DFT results

Q: What does PET-MAD-S 1.6 (machine-learned potential) give for LaPtSiGe in Amm2?
A: The polycrystalline shear modulus in the Voigt-Reuss-Hill approximation is 43.65 GPa, the polycrystalline Young's modulus (Hill) is 113.3 GPa, the max. Γ phonon freq. (computed cell) is 326.9 cm-1, the formation energy referenced to the Cmcm phases of LaPtGe2 and LaPtSi2 is 7.424 meV per atom, the Hill-averaged Poisson ratio is 0.298 and the longitudinal wave velocity of the polycrystalline aggregate is 4.143 km s⁻¹.

Task: estimate the PBEsol result for the neutral Cu vacancy (VCu) in PdCuIn4 in I422 (simulation box of 24 atoms).
Answer: electronic DOS in a window of about ±0.4 eV centered on the Fermi energy 0.409 states/eV per atom

Q: What does HSE06 give for the (100) facet of Fe2Co3Ni2 in C2/m (film thickness 7.7 Å) (remark: doubtful: it includes the strain energy of another functional's geometry)?
A: The surface energy per unit area is 2.1 J m-2.

Task: estimate the HSE06 result for the (110) facet of V3Cr in P4/mmm (film thickness 4.1 Å).
Answer: vacuum work function 4.7 eV

Task: estimate the r2SCAN result for W substituting for Sn (WSn) in RuSn2 in I4/mcm (25% W doping).
Answer: cell parameter a 6.229 angstrom, c-axis length 5.784 angstrom, average bond length at the dopant site (15 nearest neighbors) 3.192 angstrom and per-atom volume change ΔV/V0 -4.480 %

Task: estimate the PBEsol+DMFT result for Pd8Ag in I4/mmm.
Answer: largest persistent d-electron local moment in the paramagnet 0.121 μ_B, maximum equal-time d-shell moment 0.719 μ_B and quasiparticle mass enhancement factor m*/mb 1.256

Task: estimate the optB88-vdW result for the (001) facet of C54 TiGe2 (film thickness 10.9 Å).
Answer: vacuum work function 4.4 eV

Q: What does PET-OMAD-S (machine-learned potential) give for WMo2Ga in P42/mmc?
A: The volume per atom is 15 Å^3/atom.

Q: What does PBEsol give for CuCr2S4 in Fd-3m?
A: The cell parameter a is 9.686 angstrom.
Measurements on it find a = 9.82 Å (polycrystal, X-ray diffraction).

Q: What does r2SCAN give for neutral Au on the Pd site (AuPd) in Pd2Au5Zn in Pbam (simulation box of 32 atoms)?
A: The mean outward displacement of first-shell atoms from the defect site is 0.028 angstrom and the largest displacement of a host atom is 0.074 angstrom.

Q: What does r2SCAN+D3(BJ) give for Sb substituting for Nb (SbNb) in Zr3NbTe8 in R-3m (substituted fraction x = 1/4)?
A: The substitution energy E_sub is 1.4 eV.

Q: What does r2SCAN give for La substituting for Ca (LaCa) (next to 3 Ag, 6 P and 3 Zn) in Ca3Ag2Zn2P4 in P-3m1 (substituted fraction x = 1/9)?
A: The cell parameter a is 4.231 angstrom, the c-axis length is 14.47 angstrom, the average bond length at the dopant site (12 nearest neighbors) is 3.193 angstrom and the per-atom volume change ΔV/V0 is 0.639 %.

Q: What does HISS give for the (100) surface of Na2LiPSe4 in I-4 (3.6 Å film)?
A: The computed minimum direct band gap is 3.441 eV.

Task: estimate the MACE-MPA-0 (machine-learned potential) result for VCo3 in P63/mmc.
Answer: enthalpy of formation -0.2 eV per atom

Q: What does HSE06 give for Hf2ZrTaFe8 in P3m1?
A: The electronic DOS in a window of about ±0.4 eV centered on the Fermi energy is 0.325 states/eV per atom, the spin polarization around the Fermi energy is 41.20 % and the maximum atom-resolved spin moment is 3.031 μ_B.

Q: What does r2SCAN give for neutral Cd on the Te site (CdTe) (next to 4 Hg) in CdHg4Te5 in I-4 (relative to the pure elements, supercell of 30 atoms) (remark: doubtful)?
A: The formation energy E_f is 2.1 eV.

Q: What does r2SCAN give for the neutral Ca vacancy (VCa) in Ca2Zn4Ga3Si in P-4m2 (simulation box of 30 atoms)?
A: The mean outward displacement of first-shell atoms from the defect site is -0.013 angstrom and the largest displacement of a host atom is 0.072 angstrom.

Task: estimate the AM05 result for Nb6CuP2 in P-62m.
Answer: volume per atom 16 Å^3/atom

Task: estimate the PBEsol result for the (100) facet of SrIrNiSb2 in P4/nmm (film thickness 11.4 Å).
Answer: computed bandgap 0.0 eV

Q: What does PBEsol give for RbNdS2 in R-3m?
A: The cell parameter a is 4.142 angstrom, the c-axis length is 22.62 angstrom, the calculated density is 4.355 g/cc, the avg. NN distance rNN is 2.935 angstrom and the minimum interatomic distance is 2.808 angstrom.
As measured, it has a = 4.189, c = 22.89 Å (Guinier powder diffraction).

Q: What does PBEsol give for the (001) surface of Y2PbTe4 in C2/m (6.8 Å film)?
A: The ionization potential is 5.5 eV.

Q: What does HSE03 give for neutral Zr on the Ti site (ZrTi) in ZrTiN2 in I41/amd (simulation box of 32 atoms)?
A: The electronic DOS in a window of about ±0.4 eV centered on the Fermi energy is 0.355 states/eV per atom.

Task: estimate the HISS result for NiAs-type NbS in P63/mmc.
Answer: electronic DOS in a window of about ±0.4 eV centered on the Fermi energy 0.465 states/eV per atom

Task: estimate the OFR2 result for Na substituting for Ti (6-fold site) in TiO in P-62m (1 in 18) (remark: doubtful: it includes the strain energy of another functional's geometry).
Answer: substitution energy E_sub 1.8 eV